DFT results

HSE06 predicts that AlBCu₂S₄ [P4̄2m] has a heat of formation of -0.65 eV per atom.
r2SCAN+rVV10 predicts that Cd₃P₂ [Pn3̄m] has a modulus of elasticity in shear of 26 GPa and a Young's modulus (Y) of 68 GPa. Measurements on Cd3P2 (P42/nmc) find a Young's modulus of 81 GPa (polycrystal, ultrasonic wave velocities).
HSE06 gives LiMgAlF6 [P312] a heat of formation of -3.55 eV per atom.
HSE06 gives Ba₃O₇Tc₂ [I4/mmm] a largest atomic magnetic moment of 1.63 μ_B and a saturation magnetization of 0.00 T.
r²SCAN gives B₅S₄Se [C2/m] a calculated density of 2.80 g/cm3, a ΔE vs. competing phases of 8 meV/atom and a cohesive energy of the solid of 4.95 eV per atom.
HSE06 gives InKSe₂ [R3̄m] a theoretical band gap of 1.96 eV. Experiment gives InKSe2 (C2/c) an optical gap of 2.71 eV (at an unstated temperature, from a Tauc plot of absorption, on a film).
PBE gives RhY₃ [Pnma] a bulk modulus of 56 GPa.
r2SCAN+U predicts that BaMnO₂ [I4̄2d] has a largest atomic magnetic moment of 3.98 μ_B, a saturation magnetization of 0.00 T and an energy of the lowest non-ferromagnetic order relative to the ferromagnetic state of -60 meV per magnetic atom.
r²SCAN gives LiMn6Sb6 [P-62m] a net spin moment of 1.77 μB per atom.
r2SCAN+rVV10 predicts that Cs2As3 [Fmmm] has a net spin moment of 0.00 μB per atom.
HSE06 gives Na₃PS₄ [I4̄2m] a theoretical band gap of 3.43 eV. In experiments on Na3PS4 (P-421c), the band gap is 4.05 eV (powder, UV-vis diffuse reflectance).
r²SCAN predicts that Cl₆La₃Sr₄Te₄ [R3̄m] has a net spin moment of 0.00 μB per atom.
r2SCAN+rVV10 predicts that AgBaP [P6₃/mmc] has a ΔE vs. competing phases of -62 meV/atom.
r2SCAN+rVV10 predicts that Cl₁₂NSc₆Y [R3̄] has a theoretical Eg^dir of 0.06 eV.
r²SCAN predicts that AlGe₅Mn₆Sc [P6̄m2] has a largest atomic magnetic moment of 2.53 μ_B, a saturation magnetization of 0.00 T, an absolute spin polarisation at the Fermi level of 0.0 % and an energy of the lowest non-ferromagnetic order relative to the ferromagnetic state of -8 meV per magnetic atom.
PBE predicts that TlEuI3 [Cmcm] has a largest atomic magnetic moment of 6.91 μ_B, a saturation magnetization of 0.37 T and an energy of the lowest non-ferromagnetic order relative to the ferromagnetic state of 0.0 meV per magnetic atom.